Simulation summary

amorphous form of InGaZnO4, O atom (bonded to 2 Ga and 2 Zn; 3.41 Å from the defect) at an O vacancy (charge 0; the missing O was bonded to 2 Ga and 1 Zn; nearest metals Ga at 1.3 Å, Zn at 1.9 Å, Ga at 2.5 Å, Ga at 3.1 Å and Zn at 3.4 Å) | DFT (r2SCAN) (remark: not checked against measurements; a learned potential made the glass; with the core hole its sign may differ) | initial-state O 1s binding energy relative to the average for oxygen in the defect-free film 0.88 eV | initial-state ΔBE(O 1s) vs. the same atom without the defect 0.18 eV
intact O2 molecule in the interstitial space of amorphous In–Ga–Zn oxide (In/Ga/Zn = 5/1/3), at a site beside a void where it rests at charge 0 as a triplet O2 molecule, with O bonded to Zn at 2.47 Å, In at 2.64 Å, and O bonded to Zn at 2.40 Å | HSE06 (relaxed in HSE06) (remark: a learned potential made the glass; not checked against measurements, and a related check on crystals missed; one site in one model; includes a lasting rearrangement of the glass) | (0/-) CTL below the CBM 1.01 eV | (-/2-) CTL below the CBM 0.40 eV
O(2×1)/Mo(110) with threefold-hollow adsorption at θ_O = 0.5, Zr atom (bonded to 3 N and 5 C, and to 2 O of the surface) of intact adsorbed ZrCp(NMe2)3, surface coverage 0.89 nm⁻² | r²SCAN on r²SCAN+rVV10 geometries (remark: at best metastable, as a reacted form is lower) | Zr Bader charge (ground state) 2.33 e | Zr Bader charge (core-hole state, incl. hole charge) 2.06 e | increase in the adsorbate's Bader electron population with the core hole (an overestimate of the charge transfer) 0.96
bare m-HfO2(-111) surface, Mo atom (bonded to 2 O and 2 Cl, and to 2 O of the surface) of intact adsorbed MoO2Cl2, surface coverage 0.76 nm⁻² | PBEsol ΔSCF on r²SCAN+rVV10 geometries (remark: its lab check passed, but had no case like this; its calibration, in a metal, may not carry over; less sure, as electrons probably drifted into a level that the hole pulls down; functionals disagree widely; less sure for a transition metal in a compound) | Mo 3d5/2 binding energy (referenced to the vacuum level of the adsorbate-free surface, calibrated to one measured line) 237.09 eV
methylated amorphous SiO2 (a model of SiOCH), with 2.8 Si-CH3 and 1.4 OH per nm², reaction O-H* + PH2(tBu) → O-PH(tBu)* + H2 (PH2(tBu) = (tert-butyl)phosphine), 1.45 nm² cell | rev-vdW-DF2//r²SCAN+rVV10 (remark: r2SCAN+rVV10 missed its lab check on barriers; one patch of a glass that a learned potential made; the slab may have a lower form) | activation barrier from the adsorbed state 2.72 eV | transition-state energy referenced to the reactants at infinite separation 2.09 eV
NH2/NH-terminated amorphous Si3N4 (4.3 NH2/nm², 4.3 NH/nm²), reaction [C6H4N3]* + Ru(tmm)(CO)3 → [C6H4N3]Ru(tmm)(CO)2* + CO (Ru(tmm)(CO)3 = tricarbonyl(trimethylenemethane)ruthenium) at a full inhibitor layer of benzotriazole (bound by benzotriazole + NH2* → C6H4N3* + NH3; 3.4 per nm²), supercell area 1.16 nm², p_gas = 10 Pa | transition-state theory on HSE06-D3(BJ)//r²SCAN+rVV10 (remark: not checked against measurements; from a constrained structure, not a true saddle; its edge-sharing tetrahedra may be unusually reactive; one patch of a glass that a learned potential made; the slab has a lower form; with estimated vibrations) | log10(k/s⁻¹) from the adsorbed state at 250 °C -27.8
Ru(0001) with a quarter monolayer of atomic oxygen adsorbed at hcp hollows in a (2×2) arrangement, O atom (in C5CrO5; bonded to C, and to Ru of the surface; one of 2 alike) of reacted Cr(CO)6 (split into C5CrO5 (on Ru) and CO (on Ru)), surface coverage 0.99 nm⁻² | r²SCAN ΔSCF on r²SCAN+rVV10 geometries (remark: its lab check passed, but had no case like this; other products may be lower) | binding energy of the O 1s photoemission line (zero at the Fermi level, calibrated using one measured line) 531.26 eV
free pair of neutral lithium and nickel atoms, lowest electronic state found, classical scattering, repulsive part of the potential, vs. center-of-mass energy | scalar-relativistic r²SCAN (remark: not checked against measurements) | diffusion cross-section Q⁽¹⁾ at E = 100 eV 1.41 Å² | diffusion cross-section Q⁽¹⁾ at E = 300 eV 0.729 Å² | diffusion cross-section Q⁽¹⁾ at E = 1000 eV 0.301 Å² | diffusion cross-section Q⁽¹⁾ at E = 3000 eV 0.117 Å²
C [Fd-3m], interstitial H | DFT (r2SCAN) | N_unpaired (q = +1) 0.0 | N_unpaired (q = 0) 1 | N_unpaired (q = -1) 0.0 | H local moment for q = 0 (PAW sphere) 0.04 μB
the reaction CHCHCHC* → CCHCHC* + H* on Si/Ti-terminated C54-TiSi2(131) (axes a < b < c) | r²SCAN+rVV10//rev-vdW-DF2 (remark: the same calculation in rev-vdW-DF2 missed its lab check) | activation energy from the adsorbed reactant 1.13 eV
Al vacancy on Al/Cu-terminated D513 Cu2Al3(10-10), most stable bulk-truncated termination | DFT-PBEsol (remark: the same calculation in r2SCAN missed its lab check on pure metals' adatoms; its lowest form is Cu vacancy plus Cu on Al's site; a lower form of the defect may exist; this ideal face wouldn't be stable in equilibrium) | hopping barrier along [010] 1.25 eV | diffusion activation energy parallel to [010], including the defect formation energy, for the stoichiometric crystal at 300 °C 1.59 eV | energy barrier for migration parallel to [010] from the lowest metastable minimum on the path 0.58 eV | migration energy perpendicular to [010] 2.10 eV | diffusion activation energy Q = E_f + Em across [010], stoichiometric crystal at 300 °C 2.44 eV | migration barrier across [010] relative to the lowest metastable state on the path 1.43 eV
NH2 adsorbed on Al/Co-terminated CoAl(110), surface cell area 0.91 nm² | r²SCAN+rVV10//rev-vdW-DF2 (remark: not checked against measurements; the surface itself rearranges; at best metastable in rev-vdW-DF2; the energy of spin polarization is rev-vdW-DF2's; the slab's lower magnetic state isn't used) | E_f per adsorbate at 14.3 nm⁻² (average, referenced to NH3(g) and H2(g)) -0.04 eV | E_f per adsorbate at 15.4 nm⁻² (average, referenced to NH3(g) and H2(g)) 0.15 eV
the gas-phase reaction Fe(PF3)5 → Fe(PF3)4 + PF3 | PBE0-D3(BJ) (remark: this method missed its lab check) | BDE at 298 K 159.3 kJ mol⁻¹ | reaction entropy ΔSr (298 K, 1 bar) 224 J/(mol K)
GaEt3 adsorbed on bare β-Ga2O3(010), coverage 0.73 per nm², reacted: split into GaC4H10 (on O) and C2H5 (on Ga), 1 Ga-C bond opened | rev-vdW-DF2//r²SCAN+rVV10 (remark: not checked against measurements; the surface is metastable, as it has a lower form; other products may be lower) | reactive adsorption energy E_ads vs. gas-phase adsorbate (more negative = stronger binding) -3.36 eV
chlorine incorporated in place of oxygen in an amorphous oxide of In, Ga and Zn in the atomic ratio 4:2:3, O site, d(In–O) = 2.05, 2.10, 2.11 Å in the defect-free cell | hybrid DFT (HSE06) (remark: a learned potential made the glass; not checked against measurements; one site in one model) | energy change on filling the oxygen vacancy from ½Cl2 (charge 0 before and +1 after, Fermi level at the conduction band edge, negative if favourable) -1.33 eV | energy change on filling the oxygen vacancy from ½Cl2 (charge +2 before and +1 after, Fermi level at the conduction band edge, negative if favourable) -1.77 eV
free pair of neutral fluorine and titanium atoms, lowest-energy electronic state found | scalar-relativistic r²SCAN | energy of the HOMO with the atoms 0.4 Å apart -3.52 eV | energy of the HOMO with the atoms 0.45 Å apart -3.54 eV | energy of the HOMO with the atoms 0.5 Å apart -3.33 eV | energy of the HOMO with the atoms 0.6 Å apart -3.27 eV | energy of the HOMO with the atoms 0.7 Å apart -3.13 eV | energy of the HOMO with the atoms 0.8 Å apart -2.92 eV
a single W adatom on bare InP(110) | r²SCAN+rVV10 (remark: this method missed its lab check on metal adatoms; the adatom is metastable, as it's lower once it enters or rearranges the surface; it lies within the top layers, so is no ordinary adatom) | Eb of the adatom relative to the free atom (negative = bound) -4.274 eV
4H-silicon carbide, point defect Y_Si, 4H, Si(k) site, q = -1 | DFT (r2SCAN) | Y off-centering distance d_off 0.06 Å
gaseous Al(CH3)ClI, 10 Pa mixed with 100 Pa of N2 | unimolecular rate theory on r²SCAN-D4//PBE0-D3(BJ) (remark: the same calculation in ωB97M-V missed its lab check on main-group rates) | decadic logarithm of the maximum total rate coefficient for single-step unimolecular decomposition in s⁻¹ at 100 °C -26.4 | decadic logarithm of the maximum total rate coefficient for single-step unimolecular decomposition in s⁻¹ at 200 °C -17.3 | decadic logarithm of the maximum total rate coefficient for single-step unimolecular decomposition in s⁻¹ at 300 °C -11.5 | decadic logarithm of the maximum total rate coefficient for single-step unimolecular decomposition in s⁻¹ at 400 °C -7.5 | temperature at which the upper bound on the total single-step unimolecular decomposition rate constant reaches 0.01 s⁻¹ 640 °C
gaseous SiH2(iBu), name: dihydrido(isobutyl)silicon | ωB97X-D3(BJ) | zero-point energy correction 3.756 eV
wurtzite AlN with Zn on 8.33% of the cation sites and Si on 8.33% of the cation sites, (0001) film at +3% biaxial strain, one quasi-random Al40Zn4Si4N48 cell | r²SCAN+rVV10 (remark: this method missed its lab check) | kt² 13.4 %
B adsorbed on free-standing single-layer 2H-MoS2 | hybrid DFT (HSE06) (remark: the same atoms are lower as another defect; not checked against measurements) | formation energy in the 0 charge state from α-B 3.48 eV
adsorbate-free Si(001)-(2×1), reaction SiH3CH3(g) → SiH2CH3* + H* (dissociative adsorption) at the two atoms of one dimer (bare Si and bare Si), 2.36 nm² surface cell | r²SCAN+rVV10 (remark: not checked against measurements) | ΔE_ads before reaction (negative if bound) -0.61 eV | ΔE_rxn from the separated reactants to the product -2.34 eV
dissociative attachment process e + POCl2 → Cl⁻ + POCl in the gas phase | PBE0-D3(BJ)//ωB97X-D3(BJ) (remark: not checked against measurements) | reaction threshold energy from thermochemistry at 0 K -1.65 eV
initially bare CoSi2(111), ending in a Si-Co-Si trilayer, after adsorbing 12.8 F per nm², reaction F(g) → F(surface), 1.10 nm² surface cell | RPBE//r²SCAN+rVV10 (remark: not checked against measurements; a rebuilt layer, which a real surface needn't reach) | cumulative average reaction energy up to this coverage, starting from zero -4.71 eV
the gas-phase reaction GeCl3(NEtMe) → GeCl3(NHMe) + C2H4 | PBE0-D3(BJ) (remark: not checked against measurements) | enthalpy of activation at 298 K (one step) 284.8 kJ mol⁻¹ | one-step activation entropy at 298 K and 1 bar 0 J/(mol K)
wurtzite Al0.67Sc0.33N with Ge on 12.5% of the cation sites and compensating vacancies on 4.17% of the cation sites, stress-free, one quasi-random Al24Sc16Ge6N48 cell, uniform polarization reversal through the layered hexagonal structure | r²SCAN+rVV10 (remark: not checked against measurements) | energy barrier for polarization reversal 112.0 meV per formula unit | energy of the switched state relative to the initial state, with the dopant sites unchanged 0.0 meV per formula unit | ferroelectric polarization Ps along c, half of the total reversal 2P_s 107.7 μC/cm2
RuAl (ruthenium aluminide) [Pm-3m], structure type: CsCl | DFT-PBEsol | atomic volume 13 Å³ per atom; vs expt.: volume = 13.39 Å³/atom (diffraction)
hexafluoroacetylacetone (enol) adsorbed on Si0.5Ge0.5(100), with OH on each dimer's Si and H on its Ge, on alternate sides of the row, coverage 0.82 per nm², intact | HSE06-D3//r²SCAN+rVV10 (remark: not checked against measurements; one random arrangement of the alloy; at best metastable, as a reacted form is lower in r2SCAN+rVV10) | E_slab+ads − E_slab − E_ads,free -0.60 eV
[Ta(C6H5O)(OH)4(H2O)] species in an aqueous medium, octahedral, singlet, ligand bound by 1 phenolic O; ligand, in any protonation state: phenolate | ωB97M-V/SMD//B3LYP-D4 with no outer waters | HOMO eigenvalue -8.569 eV | E_LUMO (possibly a diffuse state) 0.735 eV | solvation free energy (continuum model) -120.9 kJ mol⁻¹ | electric dipole moment (μ) 8.01 D
AlN(0001) with a mixed 3:1 NH2:NH3 termination, one group on every top Al atom, reaction N-H* + Mo(C6H6)2 → N-Mo(C6H6)(C6H6·H)*, 1.00 nm² supercell | rev-vdW-DF2//r²SCAN+rVV10 (remark: not checked against measurements; a structure isn't fully relaxed; the polar slab has an unscreened field) | reaction energy from the separated reactants to the adsorbed products 1.61 eV